DFT results

Q: What does r²SCAN give for a neutral C self-interstitial (C_i) in C2 Ge1 P1 Ti4 (space group P-6m2) (32-site supercell)?
A: The density of states within about 0.4 eV of the Fermi energy is 0.350 states/eV per atom.

Task: estimate the r²SCAN result for Sc4 Se1 Te4(110) surface (space group C2/m) (15.1 Å thin film).
Answer: workfunction 3.70 eV

Task: estimate the MS2 result for a neutral interstitial B atom (B_i) in Ga40 Ge1 Mo8 (space group R-3) (49-site supercell).
Answer: calculated E_LUMO − E_HOMO 0.000 eV

Task: estimate the r²SCAN result for Al3 Ga1 In1 Sb5 (space group Cm).
Answer: a-axis lattice constant 22.94 angstrom, unit cell dimension b 4.415 angstrom, unit cell dimension c 6.250 angstrom, mass density 4.767 g/cm3, avg. NN distance rNN 2.683 angstrom and β (conventional cell) 105.8 °

Task: estimate the SevenNet-0 (machine-learned potential) result for hR24-tungsten triboride.
Answer: C44 112.0 GPa, Poisson's ratio from the Hill-averaged bulk and shear moduli 0.320, polycrystalline longitudinal elastic wave velocity vl 6.790 km/s, polycrystalline transverse sound velocity 3.490 km/s and θD from the mean sound velocity 552.6 K

Q: What does BLYP give for Ga1 I1 O6 Pb1(11-20) surface (space group P312) (10.3 Å thin film) (remark: doubtful: it includes the strain energy of another functional's geometry)?
A: The surface energy per unit area is 0.77 J/m².

Task: estimate the HSE result for Be3 Mn1 Se4 (space group P-43m) (remark: not the ground state).
Answer: net magnetization 0.62 μB/atom

Task: estimate the LDA result for a neutral S vacancy (next to 1 Cd, 2 Hg and 1 Zn) in Cd2HgZnS4 (space group P1) (32-atom cell).
Answer: calculated largest energy gap near the Fermi level 1.393 eV and calculated E_LUMO − E_HOMO 1.393 eV

Q: What does rVV10 give for a neutral missing Sn atom (V_Sn) (next to 6 Ag, 2 In and 4 Sn) in Ag7 Au2 In1 Sn2 (space group Amm2) (36-site supercell) (remark: doubtful)?
A: The density of states within about 0.4 eV of the Fermi energy is 0.249 states/eV per atom.

Task: estimate the HSE result for a neutral missing Pb atom (V_Pb) (site 1 of 6) in Pb8 Se3 Te5 (space group Pmm2) (32-atom supercell, referenced to the pure elements) (remark: doubtful: it includes the strain energy of another functional's geometry).
Answer: ΔEf 2.32 eV

Q: What does r²SCAN give for a neutral interstitial Li atom (Li_i) in Al5 In1 N5 P1 (space group Cm) (36-site supercell)?
A: The maximum atomic displacement in the host lattice is 0.331 angstrom.

Q: What does r²SCAN give for the (110) surface of LaYAl2 (space group P4/mmm) (15.5 Å film)?
A: The workfunction is 2.98 eV.

Task: estimate the GGA-PBEsol result for a neutral missing O atom (V_O) (next to 1 Al and 2 Ga) in Al1 Ga1 In2 O6 (space group P1) (30-atom supercell, referenced to the pure elements).
Answer: ΔEf 4.44 eV

Q: What does HSE give for Si substituting for N in SrCa2N2 (space group P-3m1) (1 in 12)?
A: The net μ_spin per cell is 1 μB and the largest single-site spin moment (m_max) is 0.217 μB.

Q: What does r²SCAN give for a Ga-for-Ni substitution (Ga_Ni) in Hf1 Ni2 Si2 (space group I4/mmm) (1-in-10 replacement)?
A: The density of states within about 0.4 eV of the Fermi energy is 0.411 states/eV per atom.

Task: estimate the HSE06+D3 result for Mo3 S5 Te1 (space group Cm).
Answer: a-axis lattice constant 13.09 angstrom, unit cell dimension b 3.195 angstrom, unit cell dimension c 9.862 angstrom, mass density 5.581 g/cm3, avg. NN distance rNN 2.412 angstrom and β (conventional cell) 123.8 °

Q: What does r²SCAN give for Al1 Ca1 Pt1(10-10) surface (space group P-62m) (11.8 Å thin film)?
A: The surface energy per unit area is 1.07 J/m².

Task: estimate the HSE result for a Bi-for-Fe substitution (Bi_Fe) (site 1 of 2) in iron(II,III) oxide (space group Amm2) (1-in-18 replacement).
Answer: net μ_spin per cell 5 μB and largest single-site spin moment (m_max) 4.106 μB

Q: What does HSE give for Au1 Mo1 Zr2(110) surface (space group P4/mmm) (7.2 Å thin film) (remark: doubtful: it includes the strain energy of another functional's geometry)?
A: The surface energy per unit area is 1.95 J/m².

Task: estimate the GGA-PBEsol result for the (110) surface of Pb4GeSe5 (space group I4) (13.4 Å film).
Answer: calculated bandgap 0.80 eV
Measurements on bulk Pb4GeSe5 (alloy, Fm-3m) find a band gap of 0.35 eV (300 K).

Q: What does r²SCAN give for a Hf-for-Zr substitution (Hf_Zr) in Mg2 Ni9 Zr1 (space group R-3m) (1-in-4 replacement)?
A: The density of states within about 0.4 eV of the Fermi energy is 0.860 states/eV per atom.

Task: estimate the HSE result for Ga7N3Sb3As (space group P1).
Answer: calculated bandgap 0.59 eV

Task: estimate the GW (G0W0 from r2SCAN) result for NaCN4H3O (space group Pmma).
Answer: calculated bandgap 8.33 eV

Task: estimate the SevenNet-0+D3(BJ) (machine-learned potential) result for silver tricyanomethanide (space group Ima2) (remark: doubtful: it relaxed to a cell whose proportions differ from the given one's by over 8%).
Answer: volume per atom 15.0 Å³ per atom